[r²SCAN] ZrNF (space group Pmmn): volume = 13.0 Å³/atom
[r²SCAN] Zr₂S₃Cl (space group R-3m): shear modulus = 22 GPa, Young's modulus = 56 GPa
[HSE06] AgPN₂ (space group I-42d): electronic permittivity = 5.21, lowest optical vibration at Γ = 99 cm⁻¹, highest vibration at Γ, with the longitudinal shift = 1157 cm⁻¹
[r²SCAN] diarsenic triselenide (As₂Se₃) (space group Cmcm): volume = 28.9 Å³/atom [measured: As2Se3 (P21/c): volume 25.62 Å³/atom (diffraction)]
[G0W0@r2SCAN] Hf₄CN₃ (space group P4/mmm), start: r²SCAN: lifetime of electrons at 2 eV by G0W0 = 8.8 fs, inelastic mean free path of electrons at 2 eV by G0W0 = 8.7 nm, lifetime of holes at 2 eV by G0W0 = 10.1 fs, inelastic mean free path of holes at 2 eV by G0W0 = 7.9 nm, inelastic mean free path of electrons at 5 eV by G0W0 = 1.3 nm
[r²SCAN] ZnSn2Cl6 (space group P-1): density = 3.38 g/cm³, energy above competing phases = 6 meV/atom, cohesive energy = 2.97 eV/atom
[r²SCAN] NaBa₂SrTi₂Ta₂O₁₂ (space group P-4m2): shear modulus = 113 GPa, Young's modulus = 283 GPa
[Meep, on r2SCAN+rVV10] WPt (space group Pmma): wire-grid extinction ratio at 248 nm = 33.4 dB, wire-grid transmittance at 248 nm = 53 %
[an optimally tuned hybrid with spin-orbit coupling] Cu2ZnBr4 (space group I-42m): theoretical band gap = 3.77 eV
[r2SCAN+rVV10] Y₂Sn₂O₅S₂ (space group I4/mmm): electrons' distance to the next band at their edge = 1.16 eV, holes' least distance to the next band, among the states near their edge = 0.00 eV, hole mass in the lightest direction = 0.55 mₑ, distance from the holes' edge to the other spin's = 0.00 eV, holes' distance to the next band at their edge = 0.00 eV
[vdW-DF3-opt2] Ga4Si2As2TeSe3 (space group P3m1): volume = 25.0 Å³/atom
[r2SCAN+U] Hf₃V₄O₁₆ (space group P-1), no spin: density = 5.76 g/cm³
[r2SCAN+rVV10] SbAsTe₃ (space group R3m), (11-20) surface plane: surface energy = 0.45 J/m2
[r²SCAN] LiCu₂O₃ (space group Cc): shear modulus = 47 GPa, Young's modulus = 119 GPa
[r²SCAN] Li2BeSiO4 (space group C2221): bulk modulus = 115 GPa
[PBEsol] lanthanum monoxide (LaO) (space group Fm-3m), (100) surface plane: work function = 2.13 eV
[r2SCAN+rVV10] B1 lead monotelluride: bulk modulus = 45 GPa [measured: bulk modulus 41 GPa (rock-salt)]
[r²SCAN] ScBeSi (space group I4₁md): volume = 15.1 Å³/atom
[HSE06] SnAs₂ (space group C2/m): theoretical least direct gap = 0.15 eV
[r2SCAN+rVV10] ZnCoS2 (space group Pmc21): free path beyond which half of the heat is carried at 300 K by the Boltzmann equation in r2SCAN = 320.9 nm, share of the heat-carrying phonons' scattering that is by four-phonon collisions at 300 K by the Boltzmann equation in r2SCAN = 18.8 %
[r²SCAN] RuBi2 (space group Pnnm): formation energy = 0.08 eV/atom
[r2SCAN+rVV10] Lu₃Cu₃Sb₄ (space group I-43d): density = 9.62 g/cm³, energy above competing phases = 3 meV/atom, cohesive energy = 4.46 eV/atom
[HSE06 with spin-orbit coupling where it matters, at 300 K] K₂AuAsS₄ (space group P2₁/m): density-of-states mass of the holes in HSE06 = 2.40 mₑ
[r2SCAN, with independent particles] Ta₅Sn₂Si (space group I4/mcm): film's extinction coefficient k at 193 nm = 1.97, film's refractive index n at 193 nm = 2.19, thickness for an optical density of 3 at 193 nm = 53 nm